BLYP predicts that a (010)-oriented As2Ga3Sb surface (Cc) (thickness t = 10.7 Å) has an ionisation energy of 4.3 eV.
r2SCAN predicts that the (010) surface of Sn2Sb2Te5 (Cm) (12.4 Å film) has an ionisation energy of 4.5 eV.
PBE+rVV10L predicts that a (010)-oriented In2N3Y surface (Immm) (thickness t = 9.6 Å) has an ionisation energy of 4.1 eV.
WC predicts that a (0001)-oriented A-type lutetia surface (P-3m1) (thickness t = 11.4 Å) has an ionisation energy of 6.4 eV.
rev-vdW-DF2 gives a 2D form of GeSb2Se2Te2 (R3m) (1-layer slab) (remark: doubtful) an ionisation energy of 5.1 eV.
LDA gives a (110)-oriented zinc blende silicon carbide surface (10.8 Å film with H-terminated surfaces) an ionisation energy of 5.0 eV.
HSE06@PBE predicts that a (100)-oriented ordered Si0.5Ge0.5 surface (Pmma) (5.9 Å film with H-terminated surfaces) has an ionisation energy of 5.1 eV.
PBEsol predicts that the (100) surface of AgInSe2 (P4/nmm) (7.9 Å film) has an ionisation energy of 4.7 eV.
rev-vdW-DF2 gives the (11-20) surface of Zn2SSe (R3m) (4.0 Å film) an ionisation energy of 6.1 eV.
PBE0@PBE predicts that a (110)-oriented zinc blende gallium(III) nitride surface (F-43m) (thickness t = 4.8 Å) has an ionisation energy of 6.8 eV. In the lab, GaN (P63mc) shows an ionisation energy of 7.5 eV (p-type; sum of electron affinity and band gap).
HSE06 predicts that a 2D form of rhombohedral antimony triselenide (R-3m) (3 monolayers) has an ionisation energy of 5.2 eV. Experimentally, Sb2Se3 (orthorhombic, Pbnm setting, Pnma) has an ionisation energy of 5.13 eV ((100) face, XPS valence band edge and secondary electron cut-off).
PBE+D3(BJ) predicts that a (010)-oriented AlAs2In4Sb3 surface (Cm) (thickness t = 8.9 Å) has an ionisation energy of 4.6 eV.
PW91 predicts that a (110)-oriented tetragonal lithium metaborate surface (thickness t = 8.9 Å) has an ionisation energy of 6.6 eV.
PBEsol predicts that a 2D form of ordered W0.5Mo0.5S2 (+1% in-plane biaxial strain) has an ionisation energy of 5.8 eV.
PBEsol predicts that a (110)-oriented GePb surface (F-43m) (thickness t = 4.6 Å) has an ionisation energy of 4.3 eV.
HSE06@PBE gives a (001)-oriented α-cristobalite silicon dioxide surface (thickness t = 8.6 Å) an ionisation energy of 9.3 eV. As measured, SiO2 (amorphous) has an ionisation energy of 9.4 eV.
HSE06@PBE predicts that a 2D form of GeSb2Te4 (GST124) (remark: doubtful) has an ionisation energy of 4.7 eV.
HSE06 gives a sheet of CrPS4 (C2/m) (1 layer) an ionisation energy of 6.6 eV.
HSE06@PBE gives a (100)-oriented β-gallium(III) oxide surface (thickness t = 12.1 Å) an ionisation energy of 8.4 eV.
HSE06@PBE predicts that a (100)-oriented rutile stannic oxide surface (thickness t = 4.8 Å) has an ionisation energy of 9.4 eV. In experiments on SnO2 (P42/mnm), the ionisation energy is 7.9 eV (valence band maximum relative to vacuum).
PBE predicts that a (11-20)-oriented F2LuSe2Y surface (R-3m) (thickness t = 8.1 Å) has an ionisation energy of 5.3 eV.
PBE gives a 2D form of Mo3S5Se (remark: doubtful) an ionisation energy of 6.0 eV.
PBE predicts that selenium replacing iodine in a sheet of BrIS2Sb2 (x_Se = 25%) (remark: doubtful) has an ionisation energy of 5.3 eV.
PBEsol predicts that a (010)-oriented ordered Hf0.5Zr0.5O2 surface (P21/m) (thickness t = 3.6 Å) has an ionisation energy of 6.1 eV.
PBE gives a (110)-oriented ordered Mg0.8Zn0.2O surface (I4/m) (thickness t = 4.7 Å) an ionisation energy of 4.6 eV.
rSCAN gives the (110) surface of InSb (indium(III) antimonide) (thickness t = 13.8 Å) an ionisation energy of 4.8 eV. Measurements on it find an ionisation energy of 4.77 eV (single crystal, (110) face, 300 K, p-type, 5e14 cm-3, photoelectric emission).
HSE06@PBE gives the (110) surface of ZnTe (F-43m) (13.1 Å film) an ionisation energy of 5.7 eV. Experimentally, the (110) surface of ZnTe (F-43m) has an ionisation energy of 5.75 eV ((110) face).
r2SCAN+D3(BJ) predicts that a (100)-oriented O2Rb2Sn surface (P212121) (thickness t = 11.8 Å) has an ionisation energy of 3.1 eV.
PBE gives the (001) surface of thenardite (sodium sulphate) (Fddd) (thickness t = 9.4 Å) an ionisation energy of 6.9 eV.
LAK gives the (11-20) surface of MgHg2S3 (P3m1) (6.2 Å film) an ionisation energy of 6.1 eV.
PBEsol gives a 2D form of ClF5Zr3 (remark: doubtful) an ionisation energy of 4.2 eV.
r2SCAN gives the (11-20) surface of Mg3P2 (magnesium phosphide) (P-3m1) (thickness t = 12.4 Å) an ionisation energy of 4.5 eV.